Computed values

Zr₄Pd₂BiSb₅ in I-42m, no. 121 by PET-OMat-S (machine-learned potential) → shear modulus (Hill average) 29.18 GPa, Young's modulus (Hill average) 79.10 GPa, highest zone-centre vibration of the computed cell 179.5 cm⁻¹, energy of mixing from Zr2PdSb3 and Zr2PdBi3 in the P-4m2 structure 12.41 meV/atom, Poisson's ratio (Hill average) 0.355, longitudinal speed of sound in a polycrystal 3.942 km/s
Al₃Ga₅As₇Sb in Pm, no. 6 by MACE-MPA-0+D3(BJ) (machine-learned potential) → shear modulus (Hill average) 33.33 GPa, Young's modulus (Hill average) 86.99 GPa, highest zone-centre vibration of the computed cell 355.6 cm⁻¹, Poisson's ratio (Hill average) 0.305, Vickers hardness (empirical estimate) 5.032 GPa, longitudinal speed of sound in a polycrystal 5.003 km/s
Mn₅Al in Cmmm, no. 65 by MACE-MPA-0 (machine-learned potential) → shear modulus (Hill average) 68.80 GPa, Young's modulus (Hill average) 178.3 GPa, Poisson's ratio (Hill average) 0.296, longitudinal speed of sound in a polycrystal 5.693 km/s, transverse speed of sound in a polycrystal 3.065 km/s, elastic Debye temperature 452.6 K
half-Heusler HfIrAs in F-43m by DFT (PBEsol) → shear modulus (Hill average) 63.66 GPa, Young's modulus (Hill average) 170.7 GPa, elastic constant C11 246.9 GPa, elastic constant C12 144.6 GPa, elastic constant C44 73.69 GPa, Poisson's ratio (Hill average) 0.341
Zr2CoNiBi2 in P-4m2 by MACE-MPA-0 (machine-learned potential) → shear modulus (Hill average) 62.62 GPa, Young's modulus (Hill average) 162.3 GPa, energy of mixing from ZrNiBi and ZrCoBi in the F-43m structure -4.802 meV/atom, Poisson's ratio (Hill average) 0.295, longitudinal speed of sound in a polycrystal 4.688 km/s, transverse speed of sound in a polycrystal 2.526 km/s
GaAl₄PAs₄ in Imm2, no. 44 by PET-MAD-S 1.6 (machine-learned potential) → shear modulus (Hill average) 41.38 GPa, Young's modulus (Hill average) 103.5 GPa, Poisson's ratio (Hill average) 0.251, Vickers hardness (empirical estimate) 6.248 GPa, longitudinal speed of sound in a polycrystal 5.746 km/s, transverse speed of sound in a polycrystal 3.313 km/s
Cs₂MgCl₄ in I4/mmm, no. 139 by DFT-LDA → shear modulus (Hill average) 10.30 GPa, Young's modulus (Hill average) 27.50 GPa, elastic constant C11 51.28 GPa, elastic constant C12 16.15 GPa, elastic constant C13 15.42 GPa, elastic constant C33 53.62 GPa
Rb₂InBiBrCl₅ in P1, no. 1 by PET-MAD-S 1.6 (machine-learned potential) → shear modulus (Hill average) 5.32 GPa, Young's modulus (Hill average) 14.21 GPa, highest zone-centre vibration of the computed cell 239.5 cm⁻¹, energy of mixing from Rb2InBiCl6 and Rb2InBiBr6 in the R3 structure -1.009 meV/atom, Poisson's ratio (Hill average) 0.335, longitudinal speed of sound in a polycrystal 2.472 km/s
Y₃PdAl₅ in P-62m, no. 189 by MACE-MPA-0 (machine-learned potential) → shear modulus (Hill average) 54.20 GPa, Young's modulus (Hill average) 133.6 GPa, elastic constant C11 136.1 GPa, elastic constant C12 45.64 GPa, elastic constant C13 58.11 GPa, elastic constant C33 155.4 GPa
Sc₂RuNi in Fm-3m, no. 225 by PET-OMat-S (machine-learned potential) → shear modulus (Hill average) 51.41 GPa, Young's modulus (Hill average) 135.4 GPa, elastic constant C11 185.4 GPa, elastic constant C12 91.74 GPa, elastic constant C44 54.70 GPa, Poisson's ratio (Hill average) 0.317
LaZn₃Ge in Fmm2, no. 42 by MACE-MPA-0 (machine-learned potential) → shear modulus (Hill average) 39.75 GPa, Young's modulus (Hill average) 101.3 GPa, elastic constant C11 128.1 GPa, elastic constant C12 35.23 GPa, elastic constant C13 60.03 GPa, elastic constant C33 104.5 GPa
MnCoZn₂ in I4/mmm, no. 139 by SevenNet-l3i5 (machine-learned potential) (remark: doubtful: it relaxed to a cell whose proportions differ from the given one's by over 8%) → shear modulus (Hill average) 48.11 GPa, Young's modulus (Hill average) 130.3 GPa, elastic constant C11 195.6 GPa, elastic constant C12 124.7 GPa, elastic constant C13 135.0 GPa, elastic constant C33 167.1 GPa
Sn2GeSe4 in C2/m by PET-OMAD-S (machine-learned potential) → shear modulus (Hill average) 19.88 GPa, Young's modulus (Hill average) 51.91 GPa, highest zone-centre vibration of the computed cell 201.4 cm⁻¹, Poisson's ratio (Hill average) 0.305, longitudinal speed of sound in a polycrystal 3.470 km/s, transverse speed of sound in a polycrystal 1.837 km/s
Cr₂HfVN₄ in R3m, no. 160 by PET-OMat-S (machine-learned potential) → shear modulus (Hill average) 96.43 GPa, Young's modulus (Hill average) 249.6 GPa, elastic constant C11 354.2 GPa, elastic constant C12 141.2 GPa, elastic constant C13 128.5 GPa, elastic constant C33 317.0 GPa
NaSr3Sb2H in Immm by SevenNet-0 (machine-learned potential) → shear modulus (Hill average) 14.86 GPa, Young's modulus (Hill average) 38.53 GPa, Poisson's ratio (Hill average) 0.297, longitudinal speed of sound in a polycrystal 3.497 km/s, transverse speed of sound in a polycrystal 1.881 km/s, elastic Debye temperature 201.3 K
Hf₆ReW₂Pt₃ in Cmmm, no. 65 by PET-OMat-S (machine-learned potential) → shear modulus (Hill average) 65.95 GPa, Young's modulus (Hill average) 176.2 GPa, highest zone-centre vibration of the computed cell 177.9 cm⁻¹, energy of mixing from Hf2RePt and Hf2WPt in the P4/mmm structure 6.152 meV/atom, Poisson's ratio (Hill average) 0.336, longitudinal speed of sound in a polycrystal 3.982 km/s
HgGePAs in Cc, no. 9 by MACE-MPA-0 (machine-learned potential) → shear modulus (Hill average) 17.59 GPa, Young's modulus (Hill average) 47.77 GPa, highest zone-centre vibration of the computed cell 307.4 cm⁻¹, Poisson's ratio (Hill average) 0.358, longitudinal speed of sound in a polycrystal 3.511 km/s, transverse speed of sound in a polycrystal 1.653 km/s
Ti₃V₂C₅ in C2/m, no. 12 by GFN1-xTB (tight binding) → shear modulus (Hill average) 126.2 GPa, Young's modulus (Hill average) 324.7 GPa, Poisson's ratio (Hill average) 0.287, longitudinal speed of sound in a polycrystal 8.713 km/s, transverse speed of sound in a polycrystal 4.763 km/s, elastic Debye temperature 756.8 K
RuIr₂NiAl₄ in P4mm, no. 99 by MACE-MPA-0 (machine-learned potential) → shear modulus (Hill average) 112.3 GPa, Young's modulus (Hill average) 287.7 GPa, elastic constant C11 355.0 GPa, elastic constant C12 153.0 GPa, elastic constant C13 149.6 GPa, elastic constant C33 353.0 GPa
Pd₂Ag₅ in C2/c, no. 15 by PET-OMat-S (machine-learned potential) → shear modulus (Hill average) 33.17 GPa, Young's modulus (Hill average) 90.07 GPa, Poisson's ratio (Hill average) 0.358, longitudinal speed of sound in a polycrystal 3.780 km/s, transverse speed of sound in a polycrystal 1.779 km/s, elastic Debye temperature 231.7 K
TiNb5C2As2 in Amm2 by PET-MAD-S 1.6 (machine-learned potential) → shear modulus (Hill average) 88.72 GPa, Young's modulus (Hill average) 227.9 GPa, highest zone-centre vibration of the computed cell 643.6 cm⁻¹, energy of mixing from Nb3CAs and Ti3CAs in the Cmcm structure -14.58 meV/atom, Poisson's ratio (Hill average) 0.285, longitudinal speed of sound in a polycrystal 6.141 km/s
MgZnFe₂Pd₁₂ in I4/mmm, no. 139 by SevenNet-l3i5 (machine-learned potential) → shear modulus (Hill average) 62.45 GPa, Young's modulus (Hill average) 166.4 GPa, highest zone-centre vibration of the computed cell 259.4 cm⁻¹, energy of mixing from MgFePd6 and ZnFePd6 in the P4/mmm structure 2.933 meV/atom, Poisson's ratio (Hill average) 0.333, longitudinal speed of sound in a polycrystal 4.931 km/s
Co6BSn2 in Fm-3m by MACE-MPA-0 (machine-learned potential) → shear modulus (Hill average) 66.67 GPa, Young's modulus (Hill average) 177.4 GPa, elastic constant C11 241.8 GPa, elastic constant C12 141.2 GPa, elastic constant C44 80.52 GPa, Poisson's ratio (Hill average) 0.331
VNi₆Si in P4/mmm, no. 123 by DFT (PBEsol) → shear modulus (Hill average) 112.9 GPa, Young's modulus (Hill average) 293.0 GPa, elastic constant C11 345.9 GPa, elastic constant C12 185.9 GPa, elastic constant C13 191.8 GPa, elastic constant C33 336.9 GPa
Pd2PtB2 in C2 by PET-OMAD-S (machine-learned potential) → shear modulus (Hill average) 57.96 GPa, Young's modulus (Hill average) 159.4 GPa, highest zone-centre vibration of the computed cell 585.6 cm⁻¹, energy of mixing from Pt3B2 and Pd3B2 in the R-3c structure -8.555 meV/atom, Poisson's ratio (Hill average) 0.375, longitudinal speed of sound in a polycrystal 4.901 km/s
titanium monosilicide in C2/c, no. 15 by SevenNet-0 (machine-learned potential) → shear modulus (Hill average) 63.88 GPa, Young's modulus (Hill average) 166.1 GPa, Poisson's ratio (Hill average) 0.300, longitudinal speed of sound in a polycrystal 7.243 km/s, transverse speed of sound in a polycrystal 3.871 km/s, elastic Debye temperature 524.4 K [expt.: TiSi (Pnma): Young's modulus 255 GPa (polycrystal, nanoindentation at 50 mN)]
TiBi₂ in Fddd, no. 70 by PET-OMat-S (machine-learned potential) → shear modulus (Hill average) 31.53 GPa, Young's modulus (Hill average) 82.53 GPa, Poisson's ratio (Hill average) 0.309, longitudinal speed of sound in a polycrystal 3.296 km/s, transverse speed of sound in a polycrystal 1.734 km/s, elastic Debye temperature 198.5 K
Co5NiIn2 in I4/mmm by SevenNet-0 (machine-learned potential) → shear modulus (Hill average) 45.18 GPa, Young's modulus (Hill average) 122.5 GPa, highest zone-centre vibration of the computed cell 249.1 cm⁻¹, Poisson's ratio (Hill average) 0.356, longitudinal speed of sound in a polycrystal 4.686 km/s, transverse speed of sound in a polycrystal 2.215 km/s
CdHg3ZnTe5 in Imm2 by DFT (PBEsol) → shear modulus (Hill average) 15.30 GPa, Young's modulus (Hill average) 41.05 GPa, Poisson's ratio (Hill average) 0.342, longitudinal speed of sound in a polycrystal 2.988 km/s, transverse speed of sound in a polycrystal 1.466 km/s, elastic Debye temperature 152.7 K
Ba₂AgIn₂ in C2/m, no. 12 by PET-OMAD-S (machine-learned potential) → shear modulus (Hill average) 13.84 GPa, Young's modulus (Hill average) 36.07 GPa, Poisson's ratio (Hill average) 0.303, longitudinal speed of sound in a polycrystal 2.753 km/s, transverse speed of sound in a polycrystal 1.463 km/s, elastic Debye temperature 154.2 K
IrPtPd₂Ge₄ in Pm, no. 6 by PET-OMAD-S (machine-learned potential) → shear modulus (Hill average) 57.79 GPa, Young's modulus (Hill average) 154.2 GPa, highest zone-centre vibration of the computed cell 253.3 cm⁻¹, energy of mixing from IrPdGe2 and PtPdGe2 in the Pmn21 structure -1.469 meV/atom, Poisson's ratio (Hill average) 0.334, longitudinal speed of sound in a polycrystal 4.443 km/s
Mg₂SeCl₂ in P-3m1, no. 164 by r2SCAN+D3(BJ) → shear modulus (Hill average) 20.19 GPa, Young's modulus (Hill average) 50.20 GPa, Poisson's ratio (Hill average) 0.243, longitudinal speed of sound in a polycrystal 4.386 km/s, transverse speed of sound in a polycrystal 2.555 km/s, elastic Debye temperature 304.3 K